Computed values

1. HfRuAl2 in F-43m: SCAN cell volume per atom 15.5 Å3/atom
2. Ge3 S3 Se1 Sn3 Te2 in #8: PET-OMAD-S (machine-learned potential) arithmetic mean of the Voigt and Reuss shear moduli 18.14 GPa, VRH-averaged elastic modulus E 47.00 GPa, frequency of the highest optical mode at Γ in the computed cell 219.2 cm-1, mixing enthalpy with respect to Cm Sn3Ge3Se4Te2 and Cm Sn3Ge3S4Te2 -1.186 meV/atom, Hill-averaged Poisson ratio 0.295, longitudinal sound speed in the polycrystalline material 3.320 km/s
3. 1T-tin disulfide, +1.6% biaxial strain in the (10-10) plane: rVV10 lowest q = 0 optical phonon frequency ν_opt (minus sign if imaginary) 172.2 cm-1
4. Ge1 Nb4 Sn3 in #215: PBEsol+DMFT largest long-lived d-shell local moment in the paramagnetic state 0.452 Bohr magnetons, largest instantaneous d-electron local moment 1.852 Bohr magnetons, effective mass enhancement 1.327
5. beta-gallium(II) sulfide in #194, -2.25% uniaxial strain along [0001]: MACE-MPA-0+D3(BJ) (machine-learned potential) cell volume per atom 21.0 Å3/atom; vs measured: unstrained GaS (P63/mmc): volume 21.57 Å³/atom (diffraction)
6. Br6 Cd1 Cs2 Sn1 in #225: DFT (r2SCAN) ΔEf -1.53 eV/atom
7. Cl1 I3 K2 in #2: DFT (r2SCAN) bulk modulus K 9 GPa
8. In1 Li1 S1 Se1 in #24, +1.5% uniaxial strain along [100]: HISS theoretical direct gap Eg,dir 3.316 eV
9. Au1 Sb2 Sn1 in #65, at 0.5 GPa: DFT (r2SCAN) cell volume per atom 25.6 Å3/atom
10. Ir1 Na1 Te2 in #194, -1.5% biaxial strain in the (0001) plane: PET-OMat-S (machine-learned potential) cell volume per atom 26.2 Å3/atom
11. scheelite strontium tungstate in #88: DFT (LDA) cell volume per atom 13.7 Å3/atom
12. Ge1 Ru2 W1 in #123: DFT (LDA) product of resistivity and electron mean free path in the ab plane 6.614 10⁻¹⁶ Ω m², c-axis resistivity scaling figure of merit (ρ0λ) 10.91 10⁻¹⁶ Ω m²
13. S1 Se3 Sn4 in #166, -3.6% uniaxial strain along [1-100]: LC-ωPBE+SOC (remark: doubtful: the cells may be in different spin or electronic states, so their differences needn't come from the stated change) theoretical E_gap 0.43 eV; vs measured: unstrained S1 Se3 Sn4 (alloy, Pnma): band gap 0.99 eV (77 K)
14. A15 niobium-germanium, -1.5% uniaxial strain along [110]: DFT (PBEsol) cell volume per atom 16.6 Å3/atom; vs measured: unstrained Nb3Ge (Pm-3n): volume 17.25 Å³/atom (diffraction)
15. InGaAlPTe3 in Cm: vdW-DF3-opt1 cell volume per atom 29.0 Å3/atom
16. Mo1 Nb1 S1 Se3 in #156: HSE06+D3(BJ) DOS within ~0.2 eV of EF 0.339 states/eV per atom